DFT results

Within r²SCAN+U, rhombohedral V$_{2}$CuNaCl$_{6}$ (R3, No. 146) is found to have a crystal density of 2.98 g/cm³ and a decomposition energy (negative if stable) of 30 meV/atom. monoclinic Be$_{2}$MgH$_{6}$ (C2/c, No. 15) was studied in DFT-HSE06, where its calculated energy gap equals 5.91 eV. monoclinic Pa$_{2}$O$_{3}$Cl$_{4}$ (C2/m, No. 12) was studied in r²SCAN+rVV10, where its net magnetic moment μ equals 0.00 μB/atom. Within DFT-r2SCAN, rhombohedral CrGaSe$_{2}$ (R$\bar{3}$m, No. 166) is found to have a volume of 20.6 Å3/atom. Experiment gives NiKAsO4 (R-3) an ordered moment of 1.8 μB (for Ni, neutron powder diffraction). Within r²SCAN+rVV10, rhombohedral NiKAsO$_{4}$ (R$\bar{3}$, No. 148) is found to have a maximum local magnetic moment of 1.66 μ_B, a saturation magnetisation μ_0M_s of 0.00 T and a magnetic energy difference ΔE = E$_{other}$ − E$_{FM}$ (lowest-energy other order) of -5 meV per magnetic atom. orthorhombic Cr$_{2}$NF$_{3}$ (Imm2, No. 44) was studied in r²SCAN+U, where its volume equals 12.6 Å3/atom. rhombohedral Bi$_{3}$Cu$_{2}$Cs$_{7}$ (R$\bar{3}$m, No. 166) was studied in DFT-r2SCAN, where its net magnetic moment μ equals 0.00 μB/atom. VMo2N3 (Pmn21) was studied in DFT-PBE, where its formation energy per atom equals -0.65 eV per atom. Within r²SCAN+U, monoclinic Fe$_{3}$KO$_{5}$ (C2/m, No. 12) is found to have a maximum local magnetic moment of 3.93 μ_B, a saturation magnetisation μ_0M_s of 0.00 T and a magnetic energy difference ΔE = E$_{other}$ − E$_{FM}$ (lowest-energy other order) of -226 meV per magnetic atom. When AlCuCl4 (Pna21) is measured, the volume is 25.06 Å³/atom (293 K, diffraction). monoclinic AlCuCl$_{4}$ (Pc, No. 7) was studied in r²SCAN+rVV10, where its volume equals 23.4 Å3/atom. Within DFT-r2SCAN, monoclinic Li$_{2}$B$_{2}$Se$_{5}$ (C2/c, No. 15) is found to have a formation energy per atom of -0.61 eV per atom. Within an optimally tuned hybrid (PBE-based, with a spin-orbit correction), BiMgTaO6 (P-421m) is found to have an excess of the minimum direct energy gap over E$_{g}$ as predicted by the optimally tuned hybrid of 0.00 eV. When V3O5 (P2/c) is measured, the density is 4.73 g/cm³. monoclinic V$_{3}$O$_{5}$ (Cc, No. 9) was studied in r²SCAN+U, where its crystal density equals 4.69 g/cm³ and its decomposition energy (negative if stable) equals -21 meV/atom. Be15B2C7 (R3m) was studied in DFT-r2SCAN, where its net magnetic moment μ equals 0.00 μB/atom. Ho$_2$NiPt$_7$ (I4/mmm) was studied in DFT-r2SCAN (remark: 4f moments left out; the magnetic order is undecided), where its maximum local magnetic moment equals 1.07 μ_B, its saturation magnetisation μ_0M_s equals 0.12 T, its abs((N_↑ − N_↓)/(N_↑ + N_↓)) at E$_{F}$ equals 31 % and its magnetic energy difference ΔE = E$_{other}$ − E$_{FM}$ (lowest-energy other order) equals -1 meV per magnetic atom. orthorhombic Mg$_{7}$CaTe$_{16}$O$_{40}$ (P222, No. 16) was studied in DD-r²SCANH with spin-orbit coupling, where its calculated energy gap equals 5.76 eV.